Crystal & Symmetry & Case & experiment & Method & Remark & Result \\
\hline
C$_{13}$H$_{10}$N$_{4}$O$_{5}$ & C2, monoclinic & at 1 GPa & - & r2SCAN-L & - & calculated smallest direct gap 1.872 eV \\
KPbCoH$_{6}$ & Cm, monoclinic & - & - & DFT-HSE06 & - & calculated smallest direct gap 3.139 eV \\
C$_{18}$H$_{8}$N$_{4}$O$_{2}$ & C2/m, monoclinic & at 2 GPa & - & r2SCAN+D4 & - & calculated smallest direct gap 1.636 eV \\
Hf2Sn3S4Se6 & P3m1 & +1.5% biaxial strain in the (0001) plane, other dimensions held & - & HSE06+D3(BJ) & - & calculated smallest direct gap 1.829 eV \\
CH$_{6}$BF$_{4}$N$_{3}$ & R3m, rhombohedral & - & optical gap 6.42 eV (UV transmission cut-off edge) & HSE06+D3 & - & calculated smallest direct gap 7.481 eV \\
Cd$_{4}$MgS$_{4}$Te & Imm2, orthorhombic & - & - & DFT-HSE06 & - & calculated smallest direct gap 1.703 eV \\
HgBe$_{3}$S$_{3}$Se & Pmm2, orthorhombic & - & - & TASK & - & calculated smallest direct gap 2.781 eV \\
Y$_{5}$AgSe$_{8}$ & I$\bar{4}$, tetragonal & - & - & DFT-HSE06 & - & calculated smallest direct gap 2.593 eV \\
Mg$_{2}$Cd$_{5}$STe$_{6}$ & Cm, monoclinic & +2% uniaxial strain along [010] & - & DFT-HSE06 & - & calculated smallest direct gap 1.819 eV \\
AlAsO4 & C2221 & -1% biaxial strain in the (001) plane & - & HSEsol & - & calculated smallest direct gap 6.144 eV \\
Al1 Bi1 Hf1 Pt2 Zr1 & I$\bar{4}$ & +2% uniaxial strain along [001], other dimensions held & - & DFT-PBEsol & - & calculated smallest direct gap 0.871 eV \\
t-hafnium oxide & - & +3% shear strain between [001] and [110] & unstrained HfO2 (phase not stated): smallest direct gap 5.9 eV & WC & - & calculated smallest direct gap 4.766 eV \\
Sc$_{2}$Bi$_{2}$Sb$_{2}$Te$_{9}$ & Cm, monoclinic & - & - & optPBE-vdW & - & calculated smallest direct gap 0.728 eV \\
3R beta-indium(III) selenide & - & - & smallest direct gap 1.16 eV (β, in the basal plane, 300 K, optical absorption) & HSE06+D3(BJ) & - & calculated smallest direct gap 1.035 eV \\
C$_{18}$H$_{10}$Cl$_{2}$ & P$\bar{1}$, triclinic & - & - & HSE06+D3 & - & calculated smallest direct gap 1.830 eV \\
Pb$_{2}$ZrSnO$_{6}$ & Pmm2, orthorhombic & -1% biaxial strain in the (001) plane & - & DD-RSH-CAM & - & calculated smallest direct gap 4.641 eV \\
PbPtO3 & Cmcm & on the lattice of BaPtO3 & - & DFT-HSE06 & - & calculated smallest direct gap 1.587 eV \\
Cd$_{4}$SSe$_{2}$Te & P$\bar{4}$m2, tetragonal & +1% uniaxial strain along [001] & - & DFT-HSE06 & - & calculated smallest direct gap 1.321 eV; energy relative to the unstrained cell 0.186 meV/atom; uniaxial stress, positive in tension 0.260 GPa \\
RbLiGeF6 & P312 & - & - & DFT-HSE06 & - & calculated smallest direct gap 8.707 eV \\
C$_{2}$H$_{6}$Cl$_{5}$SeTa & Cmc2$_{1}$, orthorhombic & +1.12% shear strain between [001] and [100] & - & PBE0 & doubtful: the cell may not be fully relaxed & calculated smallest direct gap 3.973 eV \\
cubic hafnium(IV) nitride & - & +3% biaxial strain in the (110) plane & unstrained Hf3N4 (I-43d): band gap 1.8 eV (at an unstated temperature, by x-ray absorption and emission) & SCAN & - & calculated smallest direct gap 1.234 eV \\
calcium orthostannate (Ca$_{2}$SnO$_{4}$) & I4/mmm, tetragonal & - & Ca2SnO4 (Pbam): band gap 5.05 eV & DD-RSH-CAM & - & calculated smallest direct gap 6.382 eV \\
Ca$_{3}$HfSnO$_{7}$ & I4mm, tetragonal & - & - & evGW0@r2SCAN & - & calculated smallest direct gap 5.621 eV \\
Sn$_{3}$Pb$_{4}$SeTe$_{6}$ & C2/m, monoclinic & - & - & DFT-HSE06 & - & calculated smallest direct gap 0.559 eV \\
InGaTa$_{2}$O$_{8}$ & Cm, monoclinic & - & - & DFT-r2SCAN & - & calculated smallest direct gap 4.935 eV \\
Ca3In2O6 & I4/mmm & - & - & WC & - & calculated smallest direct gap 1.938 eV \\
C$_{6}$H$_{4}$Br$_{2}$O$_{2}$Te & Pc, monoclinic & on the lattice of C6H4Br2O2Se & - & rVV10 & - & calculated smallest direct gap 1.924 eV \\
H$_{4}$PdO$_{2}$I$_{2}$ & Pmna, orthorhombic & at 2.5 GPa & - & r2SCAN+rVV10 & - & calculated smallest direct gap 0.738 eV \\
C$_{4}$H$_{12}$F$_{4}$O$_{2}$S$_{2}$Pb$_{2}$ & P$\bar{1}$, triclinic & at 4.5 GPa & - & PBEsol0 & - & calculated smallest direct gap 5.838 eV \\
NiAs-type barium oxide & P6$_{3}$/mmc, hexagonal & -0.8% biaxial strain in the (11-20) plane & unstrained BaO (NaCl type, Fm-3m): smallest direct gap 3.98 eV (single crystal, 2 K, direct gap at X point) & evGW0@r2SCAN & - & calculated smallest direct gap 3.983 eV; median energy of the optical transitions 9.375 eV \\
CuGaSiTe$_{4}$ & I$\bar{4}$, tetragonal & on the lattice of CuInSiTe4 & - & mTASK & - & calculated smallest direct gap 1.672 eV \\
BaMg$_{2}$Si$_{2}$O$_{7}$ & C2/c, monoclinic & -2% uniaxial strain along [100] & - & DFT-HSE06 & - & calculated smallest direct gap 6.629 eV; hole mass (harmonic mean over directions) 5.104 m_e \\